Computed values

Q: What does HSE06 hybrid DFT give for Hf3Sn2Zr (P-4m2) (-1.5% (001) biaxial strain)?
A: The near-Fermi-level density of states (DOS, window half-width ≈ 0.2 eV) is 0.540 states/eV per atom, the strain energy is 3.602 meV per atom and the mean in-plane stress (negative in compression) is -2.088 GPa.

Q: What does SCC-DFTB (tight binding) give for BC8 Si (shear strain of +5.4% between the [001] and [110] directions)?
A: The theoretical bandgap energy is 0.00 eV.
Measurements on unstrained Si (Ia-3) find a band gap of 0.03 eV (far-infrared transmission).

Q: What does DFT-LDA give for H6IrY (R-3m)?
A: The softest optical mode frequency at q = 0 (negative if unstable) is 71.61 cm-1.

Task: estimate the r2SCAN+D3(BJ) result for AsCaS3 (R-3).
Answer: CBM effective mass 0.78 m_e

Q: What does HSE06+D3(BJ) give for PtSe2Te2Zr (P3m1) (under uniaxial strain of +1.5% in the [11-20] direction)?
A: The V/N is 23.7 Å³ per atom.

Q: What does r2SCAN+rVV10 give for Heusler MgNi2In (Fm-3m)?
A: The near-Fermi-level density of states (DOS, window half-width ≈ 0.2 eV) is 0.584 states/eV per atom, the average electron speed at the Fermi level is 5.792 10⁵ m/s, the direction-averaged ω_p is 6.662 eV and the direction-averaged ρλ is 7.536 10⁻¹⁶ Ω m².

Task: estimate the MACE-MPA-0 (machine-learned potential) result for Na2AlGaS3Te (P1).
Answer: incompressibility 30 GPa

Task: estimate the HISS result for CdPb2I6 (C2/m).
Answer: theoretical bandgap energy 3.06 eV

Q: What does r2SCAN+SOC give for Mo3Ti (Immm)?
A: The V/N is 15.5 Å³ per atom.

Q: What does r2SCAN meta-GGA give for zinc-blende CdO?
A: The V/N is 16.5 Å³ per atom.
As measured, CdO (Fm-3m) has a volume of 12.94 Å³/atom (diffraction).

Q: What does r2SCAN meta-GGA give for O8ScV2Y (I-4) (-1.5% (001) biaxial strain)?
A: The total (electronic + ionic) dielectric constant is 19.2.

Task: estimate the r2SCAN meta-GGA result for AsGa3InSb3 (Pmm2) (+1.5% [100] uniaxial strain, lateral dimensions fixed).
Answer: average nearest-neighbor distance ⟨d_NN⟩ 2.611 Å, distance from arsenic to the closest atom in its first coordination shell 2.506 Å and maximum distance from As to its first-shell neighbors 2.575 Å

Task: estimate the DFT-LDA result for Fe2Sb (P4/nmm).
Answer: near-Fermi-level density of states (DOS, window half-width ≈ 0.4 eV) 0.978 states/eV per atom, spin polarisation near the Fermi level -27.89 % and largest single-site spin moment (m_max) 2.433 μ_B

Task: estimate the HSE06 hybrid DFT result for Al2B3N5 (Imm2).
Answer: theoretical bandgap energy 4.48 eV

Q: What does DFT (PBEsol) give for CaSeTeY (R3m)?
A: The near-Fermi-level density of states (DOS, window half-width ≈ 0.2 eV) is 0.392 states/eV per atom, the average electron speed at the Fermi level is 5.773 10⁵ m/s, the Voigt–Reuss–Hill shear modulus is 35.39 GPa, the E_VRH is 88.62 GPa, the elastic constant C11 is 104.5 GPa and the elastic constant C12 is 29.25 GPa.

Task: estimate the TASK result for M'-YTaO4 (P2/c) (+1% biaxial strain in the (100) plane).
Answer: theoretical minimum direct band gap 5.517 eV
In experiments on unstrained YTaO4 (C2/c), the optical gap is 5.0 eV (single crystal, absorption edge from Tauc plots of polarized transmittance).

Task: estimate the DFT (PBEsol) result for Ag3Bi2FrRb2 (R-3m).
Answer: softest optical mode frequency at q = 0 (negative if unstable) 28.57 cm-1

Q: What does DFT (PBEsol) give for Hg2S2Te3Zn3 (R3m)?
A: The Voigt–Reuss–Hill shear modulus is 19.17 GPa, the E_VRH is 51.26 GPa, the elastic constant C11 is 79.22 GPa, the elastic constant C12 is 37.73 GPa, the elastic constant C13 is 35.21 GPa and the elastic constant C33 is 97.95 GPa.

Task: estimate the TM result for SZr (P4/nmm) (remark: doubtful).
Answer: average electron speed at the Fermi level 4.661 10⁵ m/s

Q: What does HSE06 hybrid DFT give for MoNbSi2 (P3m1) (using the NbMoAs2 cell parameters)?
A: The near-Fermi-level density of states (DOS, window half-width ≈ 0.2 eV) is 0.357 states/eV per atom.

Task: estimate the DFT (PBEsol) result for SrGeF6 (Fm-3m).
Answer: Voigt–Reuss–Hill shear modulus 20.69 GPa, E_VRH 55.01 GPa, elastic constant C11 140.4 GPa, elastic constant C12 10.61 GPa and elastic constant C44 7.16 GPa

Task: estimate the PET-OMAD-S+D3(BJ) (machine-learned potential) result for Br5ClCs2Si (I4mm).
Answer: ΔH_f -1.58 eV per atom

Task: estimate the DFT (PBEsol) result for AlZr2 (I4/mcm) (under uniaxial strain of +3% in the [100] direction).
Answer: softest optical mode frequency at q = 0 (negative if unstable) 74.62 cm-1

Q: What does PET-OMat-S (machine-learned potential) give for AsMg2Rb2Sb (P4mm)?
A: The ΔH_f is -0.60 eV per atom.